Computed values

crystal & space group & system & method & remark & result & expt. \\
\hline
CsReN$_{2}$S & #57 & - & r2SCAN & - & energy of formation -0.5 eV per atom & - \\
antimony sesquioxide (Sb$_{2}$O$_{3}$) & #154 & - & PBE & - & energy of formation -1.1 eV per atom & Sb4O6 (solid I): formation enthalpy -1417.1 kJ/mol (298 K) \\
Sc2InCl3F4 & Immm & - & r²SCAN+rVV10 & - & density 2.83 g/cm³; energy above competing phases 23 meV/atom; cohesive energy 4.99 eV/atom & - \\
NiRhO3 & R3c & - & r2SCAN & - & energy of formation -1.0 eV per atom & - \\
SrY$_{2}$Si$_{6}$ & #141 & - & r2SCAN & - & net moment 0.0 μB per atom & - \\
potassium germanium fluoride (K$_{2}$GeF$_{6}$) & #164 & - & HSE06 & - & calculated least direct gap 8.76 eV & - \\
NaCo(CO₃)₂ & R3̄ & no spin & r2SCAN & - & energy of formation -1.5 eV per atom & - \\
YAcS$_{3}$ & #63 & - & r2SCAN & - & energy of formation -2.5 eV per atom & - \\
europium(II) tetraborate (EuB$_{4}$O$_{7}$) & #5 & - & r2SCAN & the magnetic order is undecided & largest atomic moment 6.80 μB; magnetisation 0.80 T; lead of parallel spins over the best other order 0.0 meV per magnetic atom & - \\
Hf2OsCl2 & P-3m1 & - & the learned potential PET-MAD, at its own relaxed structure and not DFT's & - & volume, as a learned potential alone relaxes it 22.35 Å³ per atom; formation energy, as a learned potential alone relaxes it -1.170 eV per atom; energy above rivals, as a learned potential alone relaxes it 233 meV per atom & - \\
BaCa$_{2}$As$_{2}$ & #164 & - & r²SCAN+rVV10 & - & density 3.75 g/cm³; energy above competing phases -35 meV/atom; cohesive energy 3.97 eV/atom & - \\
Sr2FeRhO6 & R-3m & - & r2SCAN & - & volume 12 Å³ per atom & - \\
KAg$_{4}$F$_{4}$ & #65 & non-spin-polarized & r2SCAN & - & volume 16 Å³ per atom & - \\
γ-iron(III) oxyhydroxide & #36 & - & r²SCAN+U & - & volume 9 Å³ per atom & volume 9.31 Å³/atom (diffraction) \\
AuScO2 & R-3m & - & r²SCANh & - & net moment 0.0 μB per atom & - \\
cubic elpasolite cesium sodium lanthanum bromide & #225 & - & HSE06 & - & net moment 0.0 μB per atom & - \\